Simulation summary

With HSE06, we obtain for a neutral Se vacancy (site 3 of 3) in Ge2SSe [P3m1] (48-atom cell) a calculated widest gap near the Fermi level of 0.481 eV and a calculated gap between filled and empty levels of 0.481 eV. When undoped Ge2SSe (alloy, Pnma) is measured, the band gap is 1.38 eV (polarised absorption and photoreflectance).
With TASK, we obtain for a substitutional Cr dopant (7-fold site) in α-rhombohedral elemental boron (1-in-48 replacement) a net spin moment of the cell of 3 μB and a largest spin moment on one atom of 2.728 μB.
With DD-PBE0, we obtain for Se at the S position (next to 3 Mg and 3 Pb) in MgPb2S3 [P-3m1] (1-in-12 replacement) a calculated widest gap near the Fermi level of 0.786 eV and a calculated gap between filled and empty levels of 0.786 eV.
Calculations on a neutral Sb monovacancy (next to 4 In) in ordered In0.4Al0.6As0.6Sb0.4 [Imm2] (50-site supercell, all Δμ = 0 relative to the elemental phases) with r2SCAN yield a formation energy of 1.22 eV.
With r2SCAN, we obtain for Cu5AuSn2 [Amm2] a lattice constant a of 4.291 Å, a lattice constant b of 5.722 Å and a lattice constant c of 9.805 Å.
Calculations on Fe4Pd3Pt2 [Imm2] with r2SCAN (remark: doubtful: the cells may differ in a second way, such as a distortion that only some of them made, so their differences needn't come from the stated change) yield a largest spin moment on one atom of 3.302 μB and an energy of mixing from Fe4Pd5 and Fe4Pt5 in the I4/mmm structure of -16.47 meV/atom.
Calculations on a neutral Y interstitial in Y8C4Bi [C2/m] (26-atom cell, from the pure elements) with rMS-RPBEl (remark: doubtful: it includes the strain energy of another functional's geometry) yield a formation energy of 3.77 eV.
Calculations on Ta3Mo [C2/m] with PET-MAD-S 1.6 (machine-learned potential) yield a formation energy of -0.10 eV per atom.